Simulation summary

ordered Cd₀.₇₅Zn₀.₂₅S (space group P3m1), biaxially strained by +2.4% in the (0001) plane, cell otherwise fixed
functional: HSE06@PBE
theoretical energy gap: 2.28 eV

LaAgOS (lanthanum silver oxysulfide) (space group P4/nmm)
functional: AM05
mean atomic volume: 18.2 Å^3/atom
measured: volume 18.53 Å³/atom (diffraction)

3C-SiC (space group F-43m), +1.2% uniaxial strain along [001]
functional: EDIP (force field)
remark: without LO-TO splitting
ω_max(Γ): 1098 cm-1
measured: unstrained SiC (3C (zinc blende), F-43m): highest zone-centre phonon 797.5 cm⁻¹ (292 K, FTIR reflectance)

PbFI, isolated sheet, both in-plane lattice constants changed by +1.5%
functional: vdW-DF-cx
ionization potential (IP): 6.58 eV